We ran GGA-PBEsol on Sn4SbAs3 (Pm-3m) and found that its calculated density is 6.914 g/cm³, its ⟨dNN⟩ is 2.911 Å, its cell length a is 5.821 Å, its mean interatomic distance between arsenic and its 6 nearest neighbouring atoms is 2.911 Å and its mean interatomic distance between antimony and its 6 nearest neighbouring atoms is 2.911 Å.
We ran GGA-PBEsol on Ti2NbCN2 (I4/mmm) and found that its ΔEf is -1.45 eV per atom.
When HfNbGe2 (P4/mmm) is calculated with PET-MAD-S 1.6 (machine-learned potential), the C44 is 19.64 GPa, the Poisson's ratio νH in the Hill approximation is 0.330, the vL (polycrystal) is 4.819 km/s, the aggregate shear-wave velocity VS is 2.429 km/s and the Debye temperature from elastic constants is 305.0 K.
We ran GGA-PBEsol on Ta (Im-3m) (+1% biaxial strain in the (001) plane) and found that its phonon contribution to the basal-plane electrical resistivity at 300 K is 13.23 μΩ cm, its phonon resistivity ρph parallel to c at T = 300 K is 12.58 μΩ cm, its EPC constant λ is 0.959 and its average distance an electron travels between collisions at 300 K is 3.581 nm. Experiment gives unstrained Ta (Im-3m) a resistivity of 13.1 μΩ cm (polycrystal, 293 K, handbook value) and an electron–phonon coupling constant of 0.7 (tunnelling). Experiment gives unstrained Ta (bcc, Im-3m) a resistivity of 12.3 μΩ cm.